Q: What does r2SCAN give for O9Sr3Ti2Zr (P-3m1, #164)?
A: The theoretical smallest direct gap is 2.866 eV.

Q: What does PBEsol give for CaO2SSn (P4mm, #99)?
A: The volume is 16.9 Å³ per atom.

Q: What does BEEF-vdW give for Y3HfAl8 (P3m1) (on the lattice of Sc3HfAl8)?
A: The density of states within about 0.4 eV of the Fermi level is 0.491 states/eV per atom.

Experiment gives unstrained GaN (P63mc) a volume of 11.52 Å³/atom (diffraction).
Q: What does r2SCAN give for GaN (gallium mononitride) (+1.2% uniaxial strain along [1-100])?
A: The volume is 11.5 Å³ per atom.

Q: What does SCAN+rVV10 give for FrLuSe2 (R-3m) (+0.8% biaxial strain in the (10-10) plane)?
A: The theoretical smallest direct gap is 2.244 eV.

Q: What does PBEsol on HSE06 bands+SOC give for Al3NAs2 (I-4m2) (-1.5% uniaxial strain along [110])?
A: The electron mobility at 300 K (mean over directions) is 1509 cm²/(V s), the electron mobility at 300 K (along the stress) is 1272 cm²/(V s), the electron mobility at 300 K (across the stress, on average) is 1628 cm²/(V s), the hole mobility at 300 K (mean over directions) is 265.6 cm²/(V s), the hole mobility at 300 K (along the stress) is 374.2 cm²/(V s) and the hole mobility at 300 K (across the stress, on average) is 211.3 cm²/(V s).

Task: estimate the PBEsol result for Ge2O7ScY (C2, #5) (-1.6% biaxial strain in the (001) plane).
Answer: volume 12.8 Å³ per atom

Task: estimate the r2SCAN result for AlCdSSb (R3m, #160).
Answer: hole mass (harmonic mean over directions) 0.227 m_e

Q: What does HSE06 give for AgHf2Pd (Fm-3m, #225)?
A: The theoretical band gap is 0.00 eV.

Task: estimate the TPSS result for BiIn2O8W (Cmmm, #65) (remark: doubtful: it includes the strain energy of another functional's geometry).
Answer: energy of formation -1.59 eV per atom

Task: estimate the HSE06 result for ClOTl3 (C2/m, #12).
Answer: theoretical smallest direct gap 1.177 eV

Q: What does PBEsol give for AlAuMg2Pd (C2/c, #15)?
A: The transverse speed of sound in a polycrystal is 2.274 km/s and the elastic Debye temperature is 290.1 K.

Task: estimate the r2SCAN+rVV10 result for Al4CoCuTa4 (Amm2, #38).
Answer: net moment 0.16 μB per atom

Q: What does r2SCAN give for AgPdPtZn (I4/mmm, #139)?
A: The volume is 15.1 Å³ per atom.

Q: What does LDA give for SrCuZn2In (Imm2)?
A: The density of states within about 0.2 eV of the Fermi level is 0.537 states/eV per atom.

Task: estimate the HSE06 result for CTi3Zn (P6_3/mmc, #194).
Answer: volume 13.9 Å³ per atom

Task: estimate the AM05 result for Ag3Hf2TiZr6 (Cmmm, #65) (+1.5% biaxial strain in the (001) plane).
Answer: theoretical band gap 0.00 eV

Task: estimate the LDA result for Co3Ga4Mn (P4/mmm, #123).
Answer: net moment 0.28 μB per atom

Measurements on unstrained AgSe2Tl (phase not stated) find a band gap of 0.72 eV.
Task: estimate the PBEsol result for AgSe2Tl (R-3m, #166) (-1.2% biaxial strain in the (11-20) plane).
Answer: theoretical band gap 0.00 eV

Q: What does r2SCAN give for Sr2Pd2Ag (Immm) (+0.75% shear strain between [010] and [100])?
A: The lowest optical phonon at the zone centre (negative if imaginary) is 70.95 cm⁻¹.

Task: estimate the PBEsol result for LiSr2CuAs2 (P-6m2).
Answer: elastic Debye temperature 336.2 K

Task: estimate the PET-OMAD-S (machine-learned potential) result for Ag2HfIr (P4/mmm, #123).
Answer: elastic constant C44 64.22 GPa, Poisson's ratio (Hill average) 0.351, longitudinal speed of sound in a polycrystal 4.138 km/s, transverse speed of sound in a polycrystal 1.983 km/s and elastic Debye temperature 260.5 K

Q: What does PBEsol give for Al2InN3 (P3m1, #156) (+2% uniaxial strain along [0001], other dimensions held)?
A: The energy relative to the unstrained cell is 5.453 meV/atom and the uniaxial stress, positive in tension is 7.354 GPa.

Task: estimate the r2SCAN result for AgF6RbZr (P312, #149).
Answer: density 3.664 g/cm³, mean distance to the nearest neighbour 2.160 Å, lattice constant a 6.107 Å, lattice constant c 5.592 Å and mean distance from the Ag site to its 6 nearest neighbours 2.466 Å

Task: estimate the r2SCAN+D3(BJ) result for I2Se2Zr (C2/m, #12) (-1% biaxial strain in the (001) plane) (remark: without LO-TO splitting).
Answer: top optical phonon 322 cm⁻¹

Task: estimate the r2SCAN result for SrPtZn2 (R3m).
Answer: resistivity from phonons at 300 K (in the basal plane) 15.94 μΩ cm, resistivity from phonons at 300 K (along c) 58.48 μΩ cm, electron-phonon coupling constant λ 0.511 and electrons' mean free path at 300 K 6.995 nm

Task: estimate the PBEsol+DMFT result for FeNi5 (P4/mmm, #123).
Answer: largest lasting moment of a d shell in the paramagnet 2.286 μB and largest instantaneous moment of a d shell 2.636 μB

Q: What does r2SCAN give for Ti3NbN4 (Pm-3m)?
A: The theoretical band gap is 0.00 eV.

Task: estimate the PBEsol result for Al2AsGa2Sb3 (Cm, #8).
Answer: theoretical band gap 0.37 eV

Task: estimate the HSE06 result for InN6Sc2Y3 (P4/mmm, #123).
Answer: energy of formation -1.50 eV per atom

Task: estimate the SevenNet-0 (machine-learned potential) result for AlGa3N2Sb2 (R3m, #160) (remark: doubtful: it relaxed to a cell whose proportions differ from the given one's by over 8%; without LO-TO splitting).
Answer: top optical phonon 549 cm⁻¹

Task: estimate the HSE06 result for ScAuGe (P63mc) (+1% uniaxial strain along [11-20], other dimensions held).
Answer: theoretical band gap 0.00 eV